DFT results

According to MS1, Ba2LaTaO6 (P2_1/c) (+2.25% shear strain between [001] and [010]) has a calculated energy band gap of 3.97 eV. According to HSE, HfZn3Ga3 (R-3m) (-1% biaxial strain in the (0001) plane) has a calculated energy band gap of 0.00 eV. When LuVO4 (I41/amd) is measured, the optical gap is 3.76 eV (at an unstated temperature, by optical absorption, on a single crystal). According to GGA-PBEsol, scheelite-type LuVO4 (I41/a) (+3% uniaxial strain along [110], other dimensions held) has a calculated energy band gap of 2.40 eV. According to HSE06+D3(BJ), CBr3F (Pnma) (at 4.5 GPa) has a calculated energy band gap of 4.64 eV. According to r2SCAN-L, Lu2CuO4 (I4/mmm) has a calculated energy band gap of 0.00 eV. According to r2SCAN-L, NbWSi2C4 (P3m1) has a calculated energy band gap of 0.00 eV. When Al2Se3 (wurtzite, P63mc) is measured, the band gap is 3.1 eV (298 K). According to TPSSh, Al2Se3 (Pna2_1) has a calculated energy band gap of 1.87 eV. According to LDA, WTi2O6 (C2) has a calculated energy band gap of 0.00 eV.